First-principles data

When HfRh3 (Pm-3m) is measured, the band gap is 0 eV (Cu3Au type, a metal, no gap). Calculations on cubic HfRh3 (space group Pm-3m) with r2SCAN+rVV10 yield a theoretical electronic band gap of 0.00 eV.
When Cd0.25Zn0.75S (alloy, P63mc) is measured, the band gap is 3.2 eV (film, optical absorption). With HSE06@PBE, we obtain for trigonal ordered Cd0.25Zn0.75S (space group P3m1) a theoretical electronic band gap of 2.49 eV.